Calculated properties

formula & space group & case & expt. & method & volume per atom [Å3/atom] \\
\hline
hcp Y & P63/mmc & at 1 GPa & Y (P63/mmc) at ambient pressure: volume = 33.01 Å³/atom (diffraction) & MEAM (force field) & 32.5 \\